CoS₂ [Pa3̄] was studied in HSE06+D3, where its V/N equals 14.0 Å3/atom. In the lab, it shows a volume of 14.16 Å³/atom (295 K, diffraction). Within LC-ωPBE, jalpaite Ag₃CuS₂ (on the r2SCAN structure) is found to have a computed band-gap energy of 5.63 eV. In experiments on it, the optical gap is 1.05 eV (jalpaite, I41/amd, optical reflectance). UO2 [Fm-3m] (on the r2SCAN+U structure) was studied in HSE06, where its computed band-gap energy equals 2.47 eV. As measured, it has a band gap of 2.0 eV (fluorite). Within optB86b-vdW, fluorite CaF₂ is found to have an elastic stiffness coefficient c33 of 164 GPa, an elastic stiffness coefficient c44 of 32.2 GPa and an elastic stiffness coefficient c66 of 32.2 GPa. Measurements on it find a C44 of 33.7 GPa (cubic, single crystal) and a C66 of 33.8 GPa (fluorite, single crystal).